Compound; Space group; System; Method; Remark; Result; experiment
LaLu3S4; Pm-3m, no. 221; -; DFT-PBE; -; min. optical phonon freq. at Γ (imag. as negative) 62.04 cm^-1; -
Ge4S2SeTe; Pm, no. 6; (001) plane strained biaxially by -1%; HSE06@PBE; -; computed E_g 0.87 eV; -
In2Al2N3Sb; P3m1, no. 156; -; rev-vdW-DF2; -; D(E) averaged from about 0.2 eV below to about 0.2 eV above E_F 0.149 states/eV per atom; -
RuNiSi2; P21, no. 4; ε = +1.6% along [001], all other strain components zero; MACE-MPA-0+D3(BJ) (machine-learned potential); -; "E(ε) − E(0) 3.088 meV atom⁻¹; applied uniaxial stress (σ > 0 for tension) 5.088 GPa"; -
MgNiFe4O8; R3m, no. 160; (0001) plane strained biaxially by -1.6%; DFT-r2SCAN; not the ground state; (0001) out-of-plane strain 1.476 %; -
InGaN2; P63mc, no. 186; -; DFT-PBE; -; mean atomic volume 13.1 Å^3/atom; -
Co2Ni3Si10; Immm; -2% biaxial strain in the (001) plane; DFT-PBEsol; -; "D(E) averaged from about 0.4 eV below to about 0.4 eV above E_F 0.168 states/eV per atom; E(ε) − E(0) 11.78 meV atom⁻¹; avg. in-plane stress (+ = tension) -7.565 GPa"; -
TiTaSi2; P-6m2, no. 187; -1.2% uniaxial deformation along [001]; MACE-MPA-0 (machine-learned potential); -; mean atomic volume 15.4 Å^3/atom; -
ferrite (elemental iron); -; -; DFT-PBE; -; "D(E) averaged from about 0.2 eV below to about 0.2 eV above E_F 0.966 states/eV per atom; average band velocity magnitude at E_F 3.966 10⁵ m/s; electron spin polarization in an energy window around E_F 45.80 %; Hill shear modulus 82.79 GPa; Young's modulus (Voigt–Reuss–Hill average) 217.1 GPa; second-order elastic constant C11 277.9 GPa"; shear modulus 82 GPa (α bcc), Young's modulus 205 GPa (polycrystal, mean of compiled measurements), C11 237 GPa (α, bcc, single crystal, 298 K)
WRe3O12; Pmm2, no. 25; -; rVV10; doubtful; D(E) averaged from about 0.4 eV below to about 0.4 eV above E_F 0.342 states/eV per atom; -
AlCoPtNi; Pmmm, no. 47; -; PET-OMat-S (machine-learned potential); -; min. optical phonon freq. at Γ (imag. as negative) 119.8 cm^-1; -
CdHfBi2; R-3m; -; DFT-PBE; -; mean atomic volume 29.3 Å^3/atom; -
CoNi2Pt; P2/m; -; SevenNet-l3i5 (machine-learned potential); -; "Hill shear modulus 81.36 GPa; Young's modulus (Voigt–Reuss–Hill average) 218.2 GPa; ν_H 0.341; polycrystalline longitudinal sound velocity 5.171 km/s; polycrystalline transverse sound velocity 2.542 km/s; elastic-constant Debye temperature T_D 368.7 K"; -
Cd5S2Se3; C2/m, no. 12; -; DFT-PBE; -; mean atomic volume 22.3 Å^3/atom; -
HfZr2CN2; C2; +3.6% uniaxial strain along [010]; DFT (LDA); -; computed E_g 0.00 eV; -
K2NiF4-type distrontium titanate; -; (110) biaxial strain, ε_∥ = +2%, ε_⊥ = 0; PW91; -; "E(ε) − E(0) 9.910 meV atom⁻¹; avg. in-plane stress (+ = tension) 5.373 GPa"; -